First-principles data

Calculations on W5Co [Cmmm] with GGA-PBEsol yield a unit-cell parameter a of 4.351 Å, a cell parameter along the b axis of 13.01 Å, a lattice parameter c of 3.162 Å, a density of 18.14 g cm⁻³, an avg. NN distance r$_{NN}$ of 2.654 Å and a shortest Co–neighbor distance in the first coordination shell of 2.657 Å.
Calculations on SiC [P3m1] with M11-L yield an electron band mass of 0.41 m_e. Measurements on SiC (phase not stated) find an electron mass of 0.6 m_e.
With GGA-PBEsol, we obtain for In$_8$P$_7$As [Fmm2] an electron band mass of 0.04 m_e.
With r²SCAN, we obtain for Sr$_2$Zn$_3$Al [P$\bar{6}$m2] (+1% isotropic strain within the (11$\bar{2}$0) plane) a density of states N(E) averaged over approximately E$_F$ ± 0.2 eV of 0.605 states/eV per atom.
With HSE06, we obtain for MgMoN2 [R-3m] a density of states N(E) averaged over approximately E$_F$ ± 0.2 eV of 0.247 states/eV per atom and an average v$_F$ of 5.281 10⁵ m/s.
With mBEEF, we obtain for tantalum dioxide [I4$_1$/a] an electron band mass of 1.42 m_e.
With mBEEF, we obtain for Mo4 Re1 S9 Te1 [Cm, no. 8] (biaxial ε∥ = -2.4%, (001) plane) a density of states N(E) averaged over approximately E$_F$ ± 0.4 eV of 0.450 states/eV per atom, a near-E$_F$ spin polarization of 13.80 % and a largest atomic spin magnetic moment of 0.361 μ_B.
Calculations on SrCF [C2/m] with LDA (remark: doubtful: it includes the strain energy of another functional's geometry) yield a formation enthalpy of -2.0 eV/atom.
Calculations on Pb$_2$Cd$_2$S$_3$Se [Pmm2] with HSE06 yield a unit-cell parameter a of 4.360 Å, a cell parameter along the b axis of 8.943 Å, a lattice parameter c of 6.422 Å, a density of 5.400 g cm⁻³ and an avg. NN distance r$_{NN}$ of 2.659 Å.
With r²SCAN, we obtain for Ca$_3$IrO$_6$ [Fm$\bar{3}$m] a density of 5.015 g cm⁻³, an avg. NN distance r$_{NN}$ of 2.128 Å, a unit-cell parameter a of 8.148 Å and an average distance from the Ca site to its first coordination shell of 2.741 Å.
Calculations on In$_3$GaSb$_4$ [I2$_1$2$_1$2$_1$] with HSE06 (remark: doubtful: it includes the strain energy of another functional's geometry) yield an E − E(P$\bar{4}$m2 ordering) of -4.630 meV/atom.
Calculations on Li$_2$C$_2$N$_2$SeS [P1] (P1 ordering, 67% unlike pairs) with LDA (remark: doubtful: it includes the strain energy of another functional's geometry) yield a formation enthalpy of -0.3 eV/atom.
Calculations on oxammite (C$_2$H$_{10}$N$_2$O$_5$) (at p = 2 GPa) with HSE06+D3(BJ) yield a volume per atom of 8 Å³ per atom. As measured, C2H10N2O5 (P21212) at ambient pressure has a volume of 8.30 Å³/atom (diffraction).
Calculations on Ru$_3$RhCo$_6$ [P3m1] with GGA-PBEsol (remark: doubtful) yield a net spin moment of 0.6 μ_B/atom.
With rev-vdW-DF2, we obtain for Hf$_2$ZrSe$_3$Te$_3$ [P3m1] a density of states N(E) averaged over approximately E$_F$ ± 0.2 eV of 0.255 states/eV per atom.
With GGA-PBEsol, we obtain for Ni₂AuTe₆ [P-31m] a lowest Γ-point phonon frequency excluding acoustic modes (imaginary reported as negative) of 62.79 cm-1.